Calculated properties

- tetragonal RuO$_{2}$ (space group #136), neutral hydrogen interstitial (H$_{i}$), supercell of 24 atoms: DFT (PBE) DOS within ~0.4 eV of E$_{F}$ 0.590 states/eV per atom
- Sr3Ca5 (space group I4/mmm): r2SCAN+D3(BJ) isotropic aggregate V$_{S}$ 1.958 km s⁻¹, Θ$_{D}$ (elastic) 180.3 K
- tetragonal VNbBi$_{2}$O$_{8}$ (space group #119): DFT (PBEsol) hole effective mass (harmonic mean over directions) 0.690 m0, shear modulus (VRH average) 34.15 GPa, E$_{VRH}$ 93.72 GPa, highest Γ-point phonon frequency of the simulation cell 870.1 1/cm, energy relative to the composition-weighted average of BiVO$_{4}$ and BiNbO$_{4}$ in their I41/amd forms 1.987 meV atom⁻¹, Hill-averaged Poisson ratio 0.372
- face-centered cubic Ti, neutral boron interstitial (B$_{i}$), 27-atom supercell, elemental reference states: DFT (PBEsol) defect formation energy -0.47 eV
- tetragonal AlGa$_{2}$ScN$_{4}$ (space group #111), yttrium at the scandium position (YSc), 1 in every 4 substituted: WC (remark: doubtful: it includes the strain energy of another functional's geometry) substitutional energy 1.09 eV
- (010)-oriented orthorhombic AlNiCoAs surface (space group #26), 17.1 Å slab: DFT-LDA DOS within ~0.2 eV of E$_{F}$ 0.425 states/eV per atom
- (111)-oriented L12 InAg$_{3}$ surface, 4.8 Å slab: DFT (PBE) (remark: doubtful) DOS within ~0.2 eV of E$_{F}$ 0.325 states/eV per atom
- (010)-oriented monoclinic AlAuS$_{3}$ surface (space group #9), 5.6 Å slab: PET-OMat-S (machine-learned potential) surface formation energy 0.16 J m-2
- hexagonal WNbS$_{4}$ (space group #187), neutral vacant niobium site (VNb), supercell of 24 atoms: vdW-DF-C09 DOS within ~0.4 eV of E$_{F}$ 0.261 states/eV per atom
- (001)-oriented orthorhombic FeB surface (space group #63), 10.3 Å slab: DFT (PBEsol) work function Φ 5.07 eV [expt.: FeB (Pnma): work function 3.6 eV]
- R8 Si (space group R-3): DFT (PBE) cell volume per atom 18.3 Å³ per atom [expt.: Si (Fd-3m): volume 20.02 Å³/atom (diffraction)]
- SnSiGe2 (space group R3m), In substituting for Sn, 1 in 7: DFT (PBEsol) substitutional energy 0.33 eV